{"formula": "NbCl4 (niobium tetrachloride)", "sg": "C2/m", "xc": "HSE06+D3(BJ)", "computed band gap [eV]": 2.05}
{"formula": "Cd2P3I", "sg": "C2/c", "xc": "BEEF-vdW", "computed band gap [eV]": 1.18, "expt.": "band gap = 1.74 eV (powder)"}
{"formula": "Rb2AgNbS4 (010)", "sg": "Fddd", "case": "d_slab = 6.8 Å", "xc": "DFT-r2SCAN", "computed band gap [eV]": 2.40}
{"formula": "BaSrBi4O12", "sg": "C2/m", "xc": "r2SCANh", "computed band gap [eV]": 2.52}